K3PO4·7H2O (P21): theory against experiment

Volume. Calculations give 10.03 Å³/atom with r2SCAN. In the lab it is 10.09 Å³/atom (100 K, diffraction).